Computed values

- CaCsCu₃F₁₂ [No. 166]: DFT (r2SCAN) average volume per atom 17 Å3/atom
- Ag₂Br₆Re [No. 148]: r2SCAN+rVV10 largest atomic magnetic moment 1.93 μB, magnetization 0.00 T, energy gain of the FM state over the most stable alternative spin configuration -27 meV per magnetic atom
- Ca2Pt3Ga [R-3m]: rev-vdW-DF2 crystal density 10.96 g/cm3, energy above the convex hull of competing phases -33 meV atom⁻¹, DOS at EF 0.39 per eV per atom
- Ga₉Li₈Sr₂ [No. 146]: DFT (r2SCAN) average volume per atom 18 Å3/atom
- europium(III) hydroxide [No. 11]: r2SCAN+rVV10 largest atomic magnetic moment 5.95 μB, magnetization 0.00 T, energy gain of the FM state over the most stable alternative spin configuration -2 meV per magnetic atom
- MnNp₂O₆ [No. 71]: r2SCAN+U ΔEf -3.1 eV/atom
- B₂LuOs₂ [No. 70]: DFT (r2SCAN) average volume per atom 14 Å3/atom
- BFeMo₂ [No. 63]: DFT (r2SCAN) largest atomic magnetic moment 2.71 μB, magnetization 0.00 T, unsigned degree of spin polarisation at EF 0.0 %, energy gain of the FM state over the most stable alternative spin configuration -96 meV per magnetic atom
- FeRe2O8 [P-3m1]: DFT (r2SCAN) crystal density 5.23 g/cm3, energy above the convex hull of competing phases 4 meV atom⁻¹, E_coh per atom 5.57 eV/atom, DOS at EF 0.25 per eV per atom
- Cr7O12 [R3c]: r2SCAN+U total magnetic moment per atom 0.9 μ_B/atom
- Mn4Co3Al [R3m]: DFT (r2SCAN) average volume per atom 12 Å3/atom
- CsPbTl [No. 1], no spin: DFT (r2SCAN) ΔEf -0.2 eV/atom
- AgAlC₆Cs₂ [No. 25]: DFT (r2SCAN) crystal density 3.21 g/cm3, E_coh per atom 5.05 eV/atom
- CuIMnS [No. 9]: hybrid DFT (HSE06) largest atomic magnetic moment 4.28 μB, magnetization 0.00 T, energy gain of the FM state over the most stable alternative spin configuration -46 meV per magnetic atom
- B₂HoIr₂ [No. 70]: DFT (PBE) ΔEf -0.7 eV/atom
- BaCaSi [Pnma]: DFT (r2SCAN) ΔEf -0.5 eV/atom
- Rb2NaYbF6 [Fm-3m]: DFT (r2SCAN) (remark: the magnetic order is undecided) total magnetic moment per atom 0.1 μ_B/atom
- CaMgBeN2 [P21/c]: DFT (r2SCAN) average volume per atom 12 Å3/atom
- CdH₆LuRu [No. 216]: linear response in PBEsol EPC constant λ 2.66
- NaO₈V₄ [No. 14]: r2SCAN+U (remark: the magnetic order is undecided) largest atomic magnetic moment 1.46 μB, magnetization 0.42 T
- Co₂NiPd [No. 82]: DFT (r2SCAN) average volume per atom 12 Å3/atom
- cubic perovskite barium metasilicate: PBE0 total magnetic moment per atom 0.0 μ_B/atom
- MnNiPd [No. 107]: DFT (r2SCAN) ΔEf -0.2 eV/atom
- cubic perovskite lithium barium fluoride: DFT (r2SCAN) modulus of elasticity in shear 49.2 GPa, E 123 GPa; vs experimental value: shear modulus = 45.9 GPa (Voigt average of measured elastic constants)